Computed values

r2SCAN predicts that a platinum-for-copper substitution in chalcopyrite CuBS₂ (1 in 8) has a computed largest eigenvalue gap in the neighborhood of the Fermi level of 1.143 eV and a computed highest occupied to lowest unoccupied eigenvalue gap of 0.255 eV. Experimentally, undoped CuBS2 (I-42d) has a band gap of 3.61 eV (powder, UV-Vis diffuse reflectance).
DD-RSH-CAM predicts that an oxygen-for-sulfur substitution (next to 4 Bi) in SrBi₂S₄ (space group No. 63) (1 in 16) (remark: doubtful: the cell's symmetry or starting geometry may have kept it from a lower structure) has a computed largest eigenvalue gap in the neighborhood of the Fermi level of 1.497 eV and a computed highest occupied to lowest unoccupied eigenvalue gap of 1.497 eV.
HSE06 predicts that Mn₂O₃ (space group No. 206) has a computed largest eigenvalue gap in the neighborhood of the Fermi level of 1.222 eV, a computed highest occupied to lowest unoccupied eigenvalue gap of 0.000 eV and a highest spin moment of any atom of 3.894 μB. Experiment gives Mn2O3 (Ia-3) a band gap of 1.4 eV (film, optical absorptance). Experiment gives Mn2O3 (Pbca) an ordered moment of 3.1 μB (for Mn, 2 K, neutron powder diffraction).
HSE06 gives a nitrogen-for-oxygen substitution (next to 1 Pt and 2 Sn) in SnPtO₄ (space group No. 109) (1 in 16) a computed largest eigenvalue gap in the neighborhood of the Fermi level of 2.483 eV, a computed highest occupied to lowest unoccupied eigenvalue gap of 2.483 eV, a total spin magnetic moment of the cell of 1 μB and a highest spin moment of any atom of 0.691 μB.
HSE06 predicts that Br substituting for Se in Sb2SeTe2 (space group Pnma) (1 in 8) has a computed largest eigenvalue gap in the neighborhood of the Fermi level of 0.403 eV and a computed highest occupied to lowest unoccupied eigenvalue gap of 0.000 eV. As measured, undoped Sb2SeTe2 (R-3m) has a band gap of 0.34 eV (296 K, optical transmission).
HSE06 gives a silver-for-zinc substitution in 2H-ZnSe (1 in 18) (remark: doubtful: the moment doesn't fit the electron count, so bands are partly filled on this k-mesh) a computed largest eigenvalue gap in the neighborhood of the Fermi level of 2.110 eV, a computed highest occupied to lowest unoccupied eigenvalue gap of 0.000 eV, a total spin magnetic moment of the cell of 0.748 μB and a highest spin moment of any atom of 0.093 μB. Measurements on undoped ZnSe (wurtzite, P63mc) find a band gap of 2.8 eV.
HISS gives Ga₇P₄Sb₃ (space group No. 8) a computed largest eigenvalue gap in the neighborhood of the Fermi level of 0.332 eV and a computed highest occupied to lowest unoccupied eigenvalue gap of 0.332 eV.
EV93 predicts that Ir substituting for Rh in RhAsS (space group Pca21) (1 in 8) has a computed largest eigenvalue gap in the neighborhood of the Fermi level of 1.260 eV and a computed highest occupied to lowest unoccupied eigenvalue gap of 1.260 eV. In experiments on undoped RhAsS (phase not stated), the band gap is 1.2 eV.